[HSE06 hybrid DFT] Co₃NiCu₈ [P3̄m1, No. 164]: calculated band gap = 0.00 eV
[HSE06 hybrid DFT] InB₃As₂Sb₂ [C2, No. 5]: mean electron effective mass = 0.22 m_e
[r2SCAN meta-GGA] MgZn₃O₄ [R3m, No. 160] (remark: without LO-TO splitting): highest zone-center phonon frequency = 616 cm-1
[DFT-LDA] YCuS₂ [P3m1, No. 156], constrained to the YCuSe₂ lattice: lowest optical phonon at the zone centre (negative if imaginary) = 59.89 cm⁻¹
[HSE12s+SOC] VPt [P4/mmm, No. 123], (001) in-plane biaxial strain of +2%, no out-of-plane cell relaxation: calculated band gap = 0.00 eV
[DFT (PBEsol)] NbCo₅ [Cmmm, No. 65], constrained to the NbIr₅ lattice: lowest optical phonon at the zone centre (negative if imaginary) = 35.66 cm⁻¹
[DFT-LDA] CdSiPBi [I2₁2₁2₁, No. 24] (remark: without LO-TO splitting): highest zone-center phonon frequency = 424 cm-1
[r2SCAN meta-GGA] RbLaO₂ [R3m, No. 160]: volume = 19.9 Å³/atom; vs lab value: RbLaO2 (R-3m): volume 19.82 Å³/atom (diffraction)
[DFT (PBEsol)] Ni₃CuSi₂ [P6/mmm, No. 191]: formation energy = -0.29 eV/atom
[PBEsol+D3] SrSbH [R3m, No. 160]: shear modulus (Hill average) = 17.87 GPa, Young's modulus (Hill average) = 45.40 GPa, elastic constant C11 = 58.88 GPa, elastic constant C12 = 20.07 GPa, elastic constant C13 = 23.19 GPa, elastic constant C33 = 46.84 GPa
[DFT (PBEsol)] Sr₂CdSb₂ [Cmc2₁, No. 36], uniaxial strain ε = -1% along [001]: energy relative to the unstrained cell = 0.222 meV/atom, uniaxial stress, positive in tension = -0.222 GPa
[PET-MAD-S 1.6 (machine-learned potential)] NaAlS₂ [P3̄m1, No. 164]: bulk modulus = 62 GPa
[r2SCAN+D3(BJ)] LiAgGa₂Te₄ [I4̄, No. 82]: mean electron effective mass = 0.16 m_e
[mBEEF] AgScTe2 [P-4m2]: formation energy = -0.81 eV/atom
[SevenNet-0 (machine-learned potential)] YCd₂SbO₆ [R3, No. 146] (remark: without LO-TO splitting): highest zone-center phonon frequency = 655 cm-1
[r2SCAN+D3(BJ)] YAlO₃ [Imma, No. 74], uniaxial strain ε = -3% along [100]: lowest optical phonon at the zone centre (negative if imaginary) = 85.18 cm⁻¹, mean electronic relative permittivity = 3.941, long-wavelength refractive index (mean over directions) = 1.985; vs lab value: unstrained YAlO3 (Pnma): refractive index 1.95 (298 K, Ce-activated); unstrained YAlO3 (orthorhombic distorted perovskite (Pbnm), Pnma): electronic permittivity 3.7 (single crystal, along c, 300 K, spectroscopic ellipsometry)
[r2SCAN meta-GGA] BaInPdCd [R3m, No. 160]: formation energy = -0.53 eV/atom
[PET-OMat-S+D3(BJ) (machine-learned potential)] Ga2Al3Sb5 [I-4m2]: lowest optical phonon at the zone centre (negative if imaginary) = 47.39 cm⁻¹
[r2SCAN meta-GGA] CaZn₂N₂ [P3̄m1, No. 164]: volume = 12.3 Å³/atom
[r2SCAN-L] Ta₂CrIr [P4/mmm, No. 123]: density of states within about 0.2 eV of the Fermi level = 0.695 states/eV per atom, mean Fermi velocity = 3.757 10⁵ m/s
[HISS] Pt₂Si [I4/mmm, No. 139]: calculated band gap = 0.00 eV
[DFT (PBEsol)] LaScNiCu [Amm2, No. 38]: density of states within about 0.2 eV of the Fermi level = 0.834 states/eV per atom, shear modulus (Hill average) = 23.75 GPa, Young's modulus (Hill average) = 63.56 GPa, Drude plasma energy (mean over directions) = 3.460 eV, resistivity times mean free path, ρλ (mean over directions) = 14.40 10⁻¹⁶ Ω m², Poisson's ratio (Hill average) = 0.338
[DFT (PBEsol)] Nb₂PdSi₂ [Immm, No. 71], uniaxial strain ε = +0.75% along [100]: lowest optical phonon at the zone centre (negative if imaginary) = 113.5 cm⁻¹
[optB86b-vdW] Rb2PdCdHgCl8 [Cm] (remark: doubtful: it includes the strain energy of another functional's geometry): energy of mixing from Rb2PdHg2Cl8 and Rb2PdCd2Cl8 in the C2/m structure = 3.817 meV/atom